{"formula": "SnTiBa2O6", "sg": "Pmm2", "xc": "BLYP", "cell volume per atom [Å^3/atom]": 15}
{"formula": "AlTi4N3", "sg": "P63/mmc", "case": "biaxial ε∥ = +2%, (0001) plane", "xc": "GFN1-xTB (tight binding)", "cell volume per atom [Å^3/atom]": 10, "observed": "unstrained AlTi4N3 (P63/mmc): volume 11.33 Å³/atom (diffraction)"}
{"formula": "CrTi3MoN5", "sg": "I4mm", "xc": "PBEsol", "remark": "not the ground state", "cell volume per atom [Å^3/atom]": 9}
{"formula": "ordered Hf0.5Ti0.5O2", "sg": "Pc", "case": "+3.6% [010] uniaxial strain", "xc": "PBE", "cell volume per atom [Å^3/atom]": 11}